DFT results

crystal & space group & system & functional & remark & result & observed \\
\hline
Ta4Co7Cu & No. 12 & +1% isotropic strain within the (100) plane & GGA-PBEsol & - & longest distance from Cu to its first shell of neighbours 2.361 Å; strain normal to the (100) plane -0.691 % & - \\
MgScGaSnN4 & No. 6 & - & PET-OMat-S (machine-learned potential) & - & bulk modulus 129 GPa & - \\
ThCo2H2 & No. 191 & - & r²SCAN+rVV10 & - & volume 11 Å³ per atom & - \\
DyCeFe2Si2 & No. 99 & - & GGA-PBEsol & - & volume 17 Å³ per atom & - \\
CrVO4-type FePO4 & - & - & GGA-PBEsol & not the ground state & volume 11 Å³ per atom & FePO4 (P3121): volume 13.62 Å³/atom (173 K, diffraction) \\
MnCoAs4 & P2/m & +2% biaxial strain in the (001) plane, other dimensions held & GGA-PBEsol & - & mean distance to the nearest neighbour 2.376 Å; shortest distance from As to its first shell of neighbours 2.376 Å; longest distance from As to its first shell of neighbours 2.554 Å & - \\
Mn2Fe2PtNi5 & No. 99 & - & RPBE & - & net magnetic moment 1.6 μB per atom & - \\
cubic ZnSe & - & -1.5% isotropic strain within the (001) plane & Stillinger-Weber (force field) & - & volume 22 Å³ per atom & unstrained ZnSe (F-43m): volume 22.76 Å³/atom (diffraction) \\
Pd5NiTe6 & No. 164 & uniaxial strain ε = -2.25% along [0001] & GGA-PBE & - & lattice constant a 4.214 Å; lattice constant c 16.61 Å; density 8.816 g/cm³; mean distance to the nearest neighbour 2.758 Å; shortest distance from Ni to its first shell of neighbours 2.659 Å; longest distance from Ni to its first shell of neighbours 2.728 Å & - \\
Rb2AgMnF6 & No. 225 & uniaxial strain ε = +1.6% along [111] & GGA-PBEsol & - & volume 16 Å³ per atom & - \\
HgZn3Se2Te2 & No. 25 & -0.5% isotropic strain within the (001) plane & Stillinger-Weber (force field) & - & volume 27 Å³ per atom & - \\
Lu4Mn5Fe3 & No. 194 & - & GGA-PBE & - & volume 15 Å³ per atom & - \\
SiGe & No. 156 & - & r²SCAN & - & bulk modulus 85 GPa & - \\
Hf4S7Se & No. 156 & -2.25% (0001) biaxial strain, out-of-plane dimension fixed & MACE-MPA-0+D3(BJ) (machine-learned potential) & - & energy relative to the unstrained cell 13.15 meV/atom; mean in-plane stress, positive in tension -4.508 GPa & - \\
WMo3S8 & Pmm2 & +2% biaxial strain in the (010) plane & rev-vdW-DF2 & - & volume 18 Å³ per atom & - \\
Hf4CrN5 & No. 87 & - & GGA-PBEsol & - & lattice constant a 6.986 Å; lattice constant c 4.460 Å; density 12.76 g/cm³; mean distance to the nearest neighbour 2.176 Å; shortest distance from Hf to its first shell of neighbours 2.169 Å; longest distance from Hf to its first shell of neighbours 2.275 Å & - \\